Simulation summary

Ti4Al2CN in P-3m1 / DFT (PBEsol) / lattice constant a 3.008 Å / lattice constant c 13.57 Å / density 4.239 g/cm³ / mean distance to the nearest neighbour 2.267 Å / shortest distance from Al to its first shell of neighbours 2.830 Å / longest distance from Al to its first shell of neighbours 3.008 Å; vs measured: Ti2AlC0.5N0.5 (alloy, 211 MAX phase, P63/mmc): density 4.2 g/cm³
BiSbTe3 in P3m1, at 0.5 GPa / r²SCAN+D3(BJ) / lattice constant a 4.324 Å / lattice constant c 30.80 Å / density 7.128 g/cm³ / mean distance to the nearest neighbour 3.058 Å / shortest distance from Sb to its first shell of neighbours 3.003 Å / longest distance from Sb to its first shell of neighbours 3.163 Å
Li3VO4 in Pmn21, +1.5% biaxial strain in the (001) plane / DFT (PBEsol) / lattice constant a 6.389 Å / lattice constant b 5.505 Å / lattice constant c 4.848 Å / density 2.644 g/cm³ / mean distance to the nearest neighbour 1.810 Å / shortest distance from V to its first shell of neighbours 1.713 Å; vs measured: Li3VO4 (Pmn21): a = 6.326, b = 5.446, c = 4.947 Å (diffraction, on the paper's own axes)
CdI2-type hafnium(IV) sulfide, -1% biaxial strain in the (0001) plane / PBE+D3(BJ) / lattice constant a 3.562 Å / lattice constant c 5.776 Å / density 6.346 g/cm³ / mean distance to the nearest neighbour 2.528 Å / shortest distance from S to its first shell of neighbours 2.528 Å / longest distance from S to its first shell of neighbours 2.528 Å; vs measured: unstrained HfS2 (1T, P-3m1): a = 3.63 Å; unstrained HfS2 (hexagonal, P-3m1): density 6.03 g/cm³ (theoretical density)
lithium indate in P4/mmm, at 10 GPa / rev-vdW-DF2 / lattice constant a 3.705 Å / lattice constant c 2.849 Å / density 6.529 g/cm³ / mean distance to the nearest neighbour 1.974 Å / shortest distance from Li to its first shell of neighbours 1.852 Å / longest distance from Li to its first shell of neighbours 1.852 Å
bcc molybdenum, at 3 GPa / r2SCAN meta-GGA / lattice constant a 3.142 Å / density 10.27 g/cm³ / mean distance to the nearest neighbour 2.721 Å / shortest distance from Mo to its first shell of neighbours 2.721 Å / longest distance from Mo to its first shell of neighbours 2.721 Å / change in volume -1.067 %; vs measured: Mo (bcc, Im-3m) at ambient pressure: a = 3.15 Å (298 K), density 10.2 g/cm³ (298 K)
MoMn3O8 in P2/m / DFT (PBE) / lattice constant a 4.555 Å / lattice constant b 2.870 Å / lattice constant c 9.099 Å / density 5.428 g/cm³ / mean distance to the nearest neighbour 1.907 Å / β of the conventional cell 90.91 °
B5P3As2 in R3m, +1.5% uniaxial strain along [0001] / DFT (PBEsol) / lattice constant a 3.266 Å / lattice constant c 40.66 Å / density 3.937 g/cm³ / mean distance to the nearest neighbour 1.986 Å / shortest distance from P to its first shell of neighbours 1.963 Å / longest distance from P to its first shell of neighbours 1.996 Å
GeSi11 in Cm, -2.4% biaxial strain in the (001) plane / r2SCAN meta-GGA / lattice constant a 14.00 Å / lattice constant b 3.753 Å / lattice constant c 9.324 Å / density 2.690 g/cm³ / mean distance to the nearest neighbour 2.325 Å / shortest distance from Si to its first shell of neighbours 2.316 Å
PtPdNi2Si4 in Pm, +1.5% uniaxial strain along [010] / DFT (PBE) / lattice constant a 5.391 Å / lattice constant b 3.514 Å / lattice constant c 5.845 Å / density 7.966 g/cm³ / mean distance to the nearest neighbour 2.364 Å / shortest distance from Pd to its first shell of neighbours 2.357 Å
osbornite (titanium(III) nitride) / DFT (PBEsol) / lattice constant a 4.206 Å / density 5.522 g/cm³ / mean distance to the nearest neighbour 2.103 Å; vs measured: a = 4.23 Å, density 5.4 g/cm³ (cubic (fcc))
WCoAl in P3_112 / DFT-LDA / lattice constant a 4.572 Å / lattice constant c 6.395 Å / density 11.61 g/cm³ / mean distance to the nearest neighbour 2.558 Å
MgZnO2 in P3m1, +1% uniaxial strain along [0001] / DFT (PBEsol) / lattice constant a 3.255 Å / lattice constant c 15.57 Å / density 4.243 g/cm³ / mean distance to the nearest neighbour 1.975 Å / shortest distance from Mg to its first shell of neighbours 1.963 Å / longest distance from Mg to its first shell of neighbours 1.992 Å
SnGeBi4Te8, nanosheet, +1% uniaxial strain along a shortest lattice vector / DFT (PBEsol) / lattice constant a 4.368 Å / lattice constant b 7.494 Å / mean distance to the nearest neighbour 3.022 Å / height between the outermost atoms 11.03 Å / shortest distance from Te to its first shell of neighbours 2.994 Å / longest distance from Te to its first shell of neighbours 3.276 Å
β-disodium disulfide, started as P63/mmc / DFT (PBE) / lattice constant a 4.507 Å / lattice constant c 10.28 Å / density 2.022 g/cm³ / mean distance to the nearest neighbour 2.538 Å / shortest distance from Na to another atom 2.819 Å; vs measured: a = 4.494, c = 10.228 Å (X-ray rotation and powder photographs), density 2.05 g/cm³ (β, Li2O2 type)
LuAgPF in R3m, at 2 GPa / PBE+D3(BJ) / lattice constant a 4.084 Å / lattice constant c 13.34 Å / density 8.608 g/cm³ / mean distance to the nearest neighbour 2.423 Å / shortest distance from F to its first shell of neighbours 2.407 Å / longest distance from F to its first shell of neighbours 2.407 Å
Ba2SnTiO6 in Amm2, +3% uniaxial strain along [010] / DFT (PBEsol) / lattice constant a 7.989 Å / lattice constant b 5.964 Å / lattice constant c 5.809 Å / density 6.446 g/cm³ / mean distance to the nearest neighbour 2.125 Å / shortest distance from Ba to its first shell of neighbours 2.802 Å
perovskite TiFeO3 in Pnma, +2% biaxial strain in the (100) plane / DFT (PBEsol) (remark: not the ground state) / lattice constant a 5.101 Å / lattice constant b 7.551 Å / lattice constant c 5.200 Å / density 5.031 g/cm³ / mean distance to the nearest neighbour 1.972 Å / shortest distance from O to its first shell of neighbours 1.946 Å; vs measured: unstrained TiFeO3 (ilmenite, R-3): density 4.788 g/cm³ (298 K, X-ray diffraction)
AuCuSn8 in C222, -0.5% biaxial strain in the (001) plane / DFT (PBE) / lattice constant a 6.613 Å / lattice constant b 11.65 Å / lattice constant c 6.553 Å / density 7.963 g/cm³ / mean distance to the nearest neighbour 2.815 Å / shortest distance from Au to its first shell of neighbours 2.904 Å
V3SbO6 in R3 / PBE+U / lattice constant a 5.274 Å / lattice constant c 14.52 Å
HfTi2VO8 in Cmmm / DFT (PBEsol) / lattice constant a 6.537 Å / lattice constant b 6.558 Å / lattice constant c 5.973 Å / density 5.877 g/cm³ / mean distance to the nearest neighbour 1.942 Å
NaAg4Bi2 in R-3m / DFT (PBEsol) / lattice constant a 4.718 Å / lattice constant c 24.73 Å / density 9.117 g/cm³ / mean distance to the nearest neighbour 2.907 Å
RuSbS in P21/c, +1.5% uniaxial strain along [010] / DFT (PBEsol) / lattice constant a 6.152 Å / lattice constant b 6.199 Å / lattice constant c 6.160 Å / density 7.749 g/cm³ / mean distance to the nearest neighbour 2.407 Å / shortest distance from Ru to its first shell of neighbours 2.313 Å; vs measured: unstrained RuSbS (arsenopyrite type, P21/c): density 7.76 g/cm³ (298 K, X-ray density)
Nb3W3C5 in Cm, +0.8% biaxial strain in the (001) plane / r2SCAN meta-GGA / lattice constant a 5.446 Å / lattice constant b 9.499 Å / lattice constant c 5.358 Å / density 11.38 g/cm³ / mean distance to the nearest neighbour 2.114 Å / shortest distance from Nb to its first shell of neighbours 2.083 Å